Computed values

| compound | symmetry | experimental value | theory | ΔE_f [eV per atom] |
|---|---|---|---|---|
| AsCu3S4 | Pmn21, no. 31 | formation enthalpy -172.2 kJ/mol (powder, 298 K, EMF) | PBEsol | -0.24 |
| CaGa4 | I4/mmm, no. 139 | - | r2SCAN+rVV10 | -0.43 |
| Eu5O12Ru2 | C2/m, no. 12 | - | r2SCAN | -2.54 |
| CaHfN2 | P43212 | - | r2SCAN | -1.73 |